Task: estimate the rSCAN result for InN (space group F-43m) (-2.4% biaxial strain in the (001) plane) (remark: without LO-TO splitting).
Answer: highest zone-center phonon frequency 488 cm⁻¹
As measured, InN (F-43m) has a highest zone-centre phonon of 457 cm⁻¹ (film, Raman scattering).